First-principles data

* BiBr₃, 2D form: LAK VBM depth below vacuum 7.65 eV
* 2H-WTe₂, 2D form, 1-layer-thick film: HSE06@PBE VBM depth below vacuum 4.83 eV
* InGaAs2 in C2, (100) surface, 14.8 Å film: GGA-PBE VBM depth below vacuum 4.88 eV
* WZ AlAs(10-10) slab, film 10.4 angstroms in thickness: r2SCAN meta-GGA VBM depth below vacuum 5.63 eV; vs experiment: AlAs (F-43m): ionisation energy 6 eV
* MgZn2O3 in Imm2, (010) surface, 19.6 Å film: HSE06@PBE VBM depth below vacuum 7.63 eV
* thortveitite-type Cd₂As₂O₇(110) slab, film 16.4 angstroms in thickness: PBE+D3 VBM depth below vacuum 7.26 eV
* In3GaSe3S, sheet: r2SCAN+rVV10 (remark: doubtful) VBM depth below vacuum 6.17 eV
* phenacite-type Ge₃N₄(0001) slab, film 6.2 angstroms in thickness: GGA-PBE VBM depth below vacuum 6.19 eV
* B₆As(0001) slab in R-3m, film 7.9 angstroms in thickness: HSE06 hybrid DFT VBM depth below vacuum 6.03 eV
* ZnSn₃O₄ in I4mm, 2D form, 2L: r2SCAN+D3(BJ) (remark: doubtful) VBM depth below vacuum 5.38 eV
* ordered In₀.₅Ga₀.₅S(100) slab in Pmn2₁, film 3.8 angstroms in thickness: LAK VBM depth below vacuum 5.89 eV
* Al₅N₃As₂(100) slab in I-4m2, film 3.5 angstroms in thickness: GGA-PBE VBM depth below vacuum 3.73 eV
* 2H epsilon-GaSe, 2D form, 2L: DFT-LDA VBM depth below vacuum 5.67 eV; vs experiment: GaSe (P-6m2): ionisation energy 5.4 eV (ultraviolet photoemission in ultrahigh vacuum)
* GaP, (110) film, about 10 Å thick: GGA-PBEsol VBM depth below vacuum 5.32 eV
* NaYF₄(11-20) slab in R-3m, film 7.9 angstroms in thickness: rev-vdW-DF2 VBM depth below vacuum 7.91 eV
* SiGe₂N₄(010) slab in P2₁/m, film 7.6 angstroms in thickness: DFT-LDA VBM depth below vacuum 6.17 eV
* Y₂O₂Te(100) slab in I4/mmm, film 3.9 angstroms in thickness: r2SCAN meta-GGA VBM depth below vacuum 4.65 eV
* GeSiCSn in P3m1, (11-20) surface, 7.4 Å film: GGA-PBE VBM depth below vacuum 4.49 eV
* SiO₂(010) slab in Cc, film 12.8 angstroms in thickness: WC VBM depth below vacuum 6.31 eV; vs experiment: SiO2 (amorphous): ionisation energy 9.4 eV
* HfSnO4 in Cmmm, (010) surface, 13.6 Å film: GGA-PBEsol VBM depth below vacuum 7.37 eV
* InN(11-20) slab, film 5.3 angstroms in thickness: revPBE+D3(BJ) VBM depth below vacuum 5.07 eV
* BN in P-6m2, sheet, 2 layers: HSE06 hybrid DFT (remark: doubtful) VBM depth below vacuum 6.62 eV
* Al₂BAs₃(11-20) slab in P3m1, film 5.8 angstroms in thickness: PW91 VBM depth below vacuum 4.47 eV
* 2H-SiC in P63mc, (10-10) surface, 5.3 Å film, hydrogen-capped: DFT-LDA VBM depth below vacuum 5.21 eV